First-principles data

[DFT-r2SCAN] SrCaTi2O6 [#65]: longest O bond length in the first coordination shell = 1.964 Å
[DFT-PBE] Ta2VSi6 [#21], +1.5% biaxial strain in the (001) plane: a = 4.787 Å, b = 8.399 Å, c-axis lattice parameter = 6.498 Å, mass per unit volume = 7.389 g/cm3, mean NN distance = 2.540 Å, minimum distance from Si to its nearest neighbors = 2.518 Å
[PET-OMat-S (machine-learned potential)] Ti2NbVO8 [Pmmm]: bulk modulus B0 = 208 GPa
[DFT (LDA)] cubic perovskite LaScO3: calculated band gap = 2.8 eV; vs lab value: LaScO3 (Pnma): band gap 6.0 eV (onset of optical conductivity)
[HSE06@PBE] InGaAl2P4 [Cm], -3% biaxial strain in the (001) plane: calculated band gap = 1.8 eV
[PBE+rVV10L] ScCu2 [I4/mmm], -0.8% biaxial strain in the (001) plane: density of states within about 0.2 eV of the Fermi energy = 0.402 states/eV per atom, mean Fermi velocity ⟨vF⟩ = 4.909 10⁵ m/s, strain energy = 0.984 meV per atom, mean in-plane stress σ∥ (positive = tensile) = -1.229 GPa
[rigid-ion Morse (force field)] Zr3SiO8 [P-43m], +1.2% uniaxial strain along [110]: strain energy = 0.601 meV per atom, σ (uniaxial, tension positive) = 1.436 GPa
[DFT-PBE] ZrWB4 [#187]: mass per unit volume = 8.724 g/cm3, mean NN distance = 1.979 Å, a = 3.064 Å, c-axis lattice parameter = 14.90 Å, ⟨dNN⟩ (Zr site, 10-fold coordination) = 2.527 Å
[DFT-PBE] ScInGaAlO6 [#146], +1.5% biaxial strain in the (0001) plane: (0001) out-of-plane strain = -1.089 %
[DFT-PBE] HfSiO4 [#3], -1.5% uniaxial strain along [010] (remark: doubtful): hole effective mass mh* harmonically averaged over directions = 3.040 m0
[DFT-PBEsol] cubic perovskite PbSnO3 [#221]: cell volume per atom = 14 Å³ per atom; vs lab value: PbSnO3 (Fd-3m): volume 15.39 Å³/atom (diffraction)
[DFT-r2SCAN] K2SnGeCl6 [Pm] (remark: doubtful): hole effective mass mh* harmonically averaged over directions = 1.031 m0